B$_2$AsSb (space group P$\bar{4}$m2, No. 115) by DFT (r2SCAN) => calculated smallest direct gap 1.015 eV
K$_4$ZnAs$_2$ (space group R$\bar{3}$m, No. 166), at 1 GPa by DFT (r2SCAN) (remark: doubtful) => directionally averaged hole effective mass (harmonic mean) 2.353 m₀
WCo$_2$Al (space group P4/mmm, No. 123) by DFT (PBEsol) (remark: without LO-TO splitting) => highest Γ-point phonon frequency 360 cm⁻¹
NbRh$_2$Al (space group P4/mmm, No. 123) by DFT-LDA => ΔH$_f$ -0.79 eV atom⁻¹
Na2PtH4 (space group I4/mmm) by DFT (PBEsol) => length of lattice vector a 5.192 Å, length of lattice vector c 6.643 Å, mass density 4.545 g/cm3, nearest-neighbor distance averaged over all atoms 1.887 Å, min. Na–1NN distance 2.482 Å, maximum first-shell Na–neighbour separation r$_{max}$ 2.482 Å; vs experiment: a = 5.27, c = 6.8 Å (diffraction)
InBr (indium(I) bromide) (space group Cmcm, No. 63) by DFT-LDA => V/N 29.1 Å3/atom; vs experiment: volume = 32.67 Å³/atom (diffraction)
NiAs-type IrSn (space group P6$_3$/mmc, No. 194), -1.6% biaxial strain in the (0001) plane by PET-OMat-S (machine-learned potential) => V/N 19.5 Å3/atom; vs experiment: unstrained IrSn (P63/mmc): volume = 19.05 Å³/atom (diffraction)
Pd (space group Fm-3m) by DFT (PBEsol) => resistivity ρ at 300 K 8.2 μΩ-cm; vs experiment: resistivity = 10.8 μΩ cm (293 K)
antifluorite sodium telluride, +1.6% uniaxial strain along [110], other dimensions held by PET-OMat-S (machine-learned potential) => strain energy 0.853 meV per atom, stress along the uniaxial loading direction (positive for tension) 0.498 GPa
CdSe (space group Fm-3m) by DFT (PBEsol) => V/N 22.4 Å3/atom; vs experiment: CdSe (P63mc): volume = 28.05 Å³/atom (diffraction)
Sc4Bi3Sb (space group Pm-3m) by DFT (PBEsol) => ΔH$_f$ -0.79 eV atom⁻¹
YC$_2$ (yttrium dicarbide) (space group P6/mmm, No. 191) by DFT (PBEsol) => electronic density of states near the Fermi level (within about 0.2 eV) 0.410 states/eV per atom, average v$_F$ 6.331 10⁵ m/s, polycrystalline shear modulus in the Voigt-Reuss-Hill approximation 113.7 GPa, Young's modulus E in the Hill approximation 289.4 GPa, c$_{11}$ 294.5 GPa, c$_{12}$ 145.7 GPa